Calculated properties

LiHoMgWN4 in Pc, #7; r2SCAN (remark: without LO-TO splitting); highest-frequency Γ mode without LO–TO splitting: 892 cm^-1
WO3 in P21, #4; r2SCAN (remark: without LO-TO splitting); highest-frequency Γ mode without LO–TO splitting: 1076 cm^-1
NaNb3O5F6 in P6322, #182; r2SCANh (remark: without LO-TO splitting); highest-frequency Γ mode without LO–TO splitting: 866 cm^-1
perovskite MnVO3 in Pnma; r2SCAN+U (remark: without LO-TO splitting); highest-frequency Γ mode without LO–TO splitting: 740 cm^-1
GeSe in P63mc, #186; HSEsol (remark: without LO-TO splitting); highest-frequency Γ mode without LO–TO splitting: 292 cm^-1 [lab value: GeSe (gamma, hexagonal layered, P63mc): highest zone-centre phonon = 269 cm⁻¹ (Raman spectroscopy)]
Ba2Y2ZrTiN6 in C2, #5; HSEsol (remark: without LO-TO splitting); highest-frequency Γ mode without LO–TO splitting: 759 cm^-1
InSb3S6 in P21/m, #11; r2SCAN+rVV10 (remark: without LO-TO splitting); highest-frequency Γ mode without LO–TO splitting: 342 cm^-1
6H-BaTiO3; r2SCANh (remark: without LO-TO splitting); highest-frequency Γ mode without LO–TO splitting: 793 cm^-1 [lab value: BaTiO3 (tetragonal perovskite, P4mm): highest zone-centre phonon = 520 cm⁻¹ (powder, 300 K, Raman spectroscopy)]
keatite (SiO2); r2SCAN (remark: without LO-TO splitting); highest-frequency Γ mode without LO–TO splitting: 1244 cm^-1 [lab value: SiO2 (P42/mnm): highest zone-centre phonon = 966.2 cm⁻¹ (Raman)]
TaV3O10 in P4/n, #85; r2SCAN+rVV10 (remark: without LO-TO splitting); highest-frequency Γ mode without LO–TO splitting: 1040 cm^-1
K2Hf3O6(O2) in P21/m, #11; HSE06 (remark: without LO-TO splitting); highest-frequency Γ mode without LO–TO splitting: 973 cm^-1
BeZr6Cl12 in R-3; r2SCAN (remark: without LO-TO splitting); highest-frequency Γ mode without LO–TO splitting: 708 cm^-1